Computed values

PBEsol+SOC gives NiSnCl$_6$ (No. 148) a maximum local spin moment of 1.401 μ_B and a magnitude of the largest atomic orbital magnetic moment of 0.144 μ_B.
r2SCAN meta-GGA predicts that TaMo2Ni (R-3m) has a mass per unit volume of 11.76 g cm⁻³, an average nearest-neighbour interatomic distance of 2.669 angstrom, an a-axis lattice constant of 2.747 angstrom, a unit-cell edge length c of 27.97 angstrom and a mean Ta-site bond distance (CN = 12) of 2.874 angstrom.
HSE06+D3 predicts that Se$_3$S (No. 1) has a theoretical bandgap energy of 2.32 eV.
MACE-MPA-0 (machine-learned potential) predicts that YIn2AlN4 (I4/mmm) has a Hill shear modulus of 93.98 GPa, a Hill Young's modulus E$_H$ of 239.0 GPa, a C$_{11}$ of 253.1 GPa, a C$_{12}$ of 110.7 GPa, a C$_{13}$ of 133.1 GPa and a C$_{33}$ of 331.4 GPa.
HSE06+BSE predicts that Ne (No. 225) has an electron–hole binding energy of the lowest direct excitonic state of 3.974 eV, an energy of the lowest optically active exciton of 10.68 eV and a refractive index at λ = 589 nm from the Bethe–Salpeter equation of 1.160. In the lab, Ne (Fm-3m) shows an exciton binding of 4.22 eV (by optical transmission, on a film).
HSE06 hybrid DFT predicts that NaAlSiS$_4$ (No. 82) has an enthalpy of formation of -1.07 eV/atom.
PET-OMat-S (machine-learned potential) gives TiVCr$_2$N$_4$ (No. 25) a lowest Γ-point phonon frequency excluding acoustic modes (imaginary reported as negative) of -161.4 1/cm.
DD-r2SCANH gives CTe$_2$ (No. 136) a theoretical minimum direct band gap of 2.981 eV.
DFT (PBEsol) predicts that Hf6NiGa2 (P-62m) has an enthalpy of formation of -0.41 eV/atom.
r2SCAN meta-GGA predicts that Fe$_4$Co$_3$Pt$_2$ (No. 44) has a net magnetization of 2.01 Bohr magnetons per atom.
DFT (PBEsol) predicts that Ta$_3$W$_6$Mo$_2$ (No. 12) (remark: without LO-TO splitting) has a highest phonon wavenumber at q = 0 (without LO–TO splitting) of 239 1/cm.
r2SCAN meta-GGA gives Ni5LiP (P4/mmm) (+1.5% uniaxial strain along [110]) an a-axis lattice constant of 3.563 angstrom, a unit-cell edge length c of 6.134 angstrom, a mass per unit volume of 7.067 g cm⁻³, an average nearest-neighbour interatomic distance of 2.293 angstrom, a shortest Ni–neighbor distance in the first coordination shell of 2.210 angstrom and a d$_{max}$ from Ni to its first coordination shell of 2.538 angstrom.
r2SCAN meta-GGA predicts that Ti3Cr2C2N3 (R3m) has a near-Fermi-level density of states (DOS, window half-width ≈ 0.2 eV) of 0.347 states/eV per atom, a spin polarisation in the vicinity of the Fermi level of 23.48 % and a maximum local spin moment of 2.663 μ_B.
MACE-MPA-0 (machine-learned potential) gives Ti$_2$TaMo$_5$ (No. 131) a Hill shear modulus of 60.49 GPa, a Hill Young's modulus E$_H$ of 165.8 GPa, a maximum phonon frequency at Γ (simulation cell) of 251.5 1/cm, an E − E(I4/mmm ordering) of 1.058 meV atom⁻¹, a VRH Poisson's ratio of 0.370 and an isotropic aggregate V$_P$ of 5.494 km s⁻¹.
HSE06 hybrid DFT gives rock-salt ZrS (No. 225) a volume per atom of 17.4 A^3/atom. In the lab, ZrS (P4/nmm) shows a volume of 19.88 Å³/atom (diffraction).
SevenNet-0 (machine-learned potential) predicts that Cd$_5$HgO$_6$ (No. 12) ((001) biaxial strain, ε = -0.8%) has a volume per atom of 13.8 A^3/atom.
MACE-MPA-0 (machine-learned potential) gives SrCaPd$_2$O$_6$ (No. 38) (-2.4% uniaxial strain parallel to [010]) a total energy per atom referenced to zero strain of 4.693 meV atom⁻¹ and a stress along the uniaxial loading direction (positive for tension) of -5.156 GPa.
rMS-RPBEl predicts that ZnCd$_3$Te$_4$ (No. 221) has an enthalpy of formation of -0.20 eV/atom.
r2SCAN-L gives Cr2InTaO6 (R3) a near-Fermi-level density of states (DOS, window half-width ≈ 0.2 eV) of 0.343 states/eV per atom, a spin polarisation in the vicinity of the Fermi level of 92.60 % and a maximum local spin moment of 3.805 μ_B.
DFT (PBEsol) predicts that Zn$_7$CuO$_8$ (No. 123) ((110) biaxial strain, ε = +1%) has a net magnetization of 0.03 Bohr magnetons per atom.
DFT (PBEsol) gives SrCd5Bi4 (P-3m1) (+1% uniaxial strain along [11-20]) a volume per atom of 30.0 A^3/atom.
r2SCAN meta-GGA predicts that MgLa$_3$Ru (No. 221) ((001) biaxial strain, ε = -0.5%) has a theoretical bandgap energy of 0.00 eV.
SevenNet-l3i5 (machine-learned potential) gives Co$_5$B$_2$ (No. 15) a volume per atom of 9.2 A^3/atom.
r2SCAN-L predicts that AgScSiSe$_4$ (No. 82) has a m$_e$* of 0.85 m_e.
DFT-LDA predicts that layered hexagonal MgMoN$_2$ (+1% uniaxial strain parallel to [11$\bar{2}$0]) has a m$_e$* of 0.58 m_e.
rev-vdW-DF2 predicts that Sc$_2$CI$_2$ (No. 164) ((0001) biaxial strain, ε = -1.5%) has a volume per atom of 22.4 A^3/atom.
DFT (PBEsol) predicts that Co$_2$Pt$_2$PdNi (No. 99) ((001) biaxial strain, ε = +1.5%) has a net magnetization of 0.93 Bohr magnetons per atom.
rVV10 predicts that C$_8$H$_4$N$_2$O$_2$ (No. 14) has a directionally averaged hole effective mass (harmonic mean) of 2.370 m_e.
MACE-MPA-0 (machine-learned potential) gives Zr$_2$AgAuCd$_4$ (No. 38) (remark: without LO-TO splitting) a highest phonon wavenumber at q = 0 (without LO–TO splitting) of 167 1/cm.
DFT (PBEsol) predicts that NdZnPO (No. 166) has a volume per atom of 16.7 A^3/atom.
DFT (PBEsol) predicts that Mg2Cr2O7 (C2/m) (spins parallel) has a maximum local spin moment of 0.946 μ_B.
PET-OMat-S (machine-learned potential) gives MgCd2Te3 (Cc) an enthalpy of formation of -0.60 eV/atom.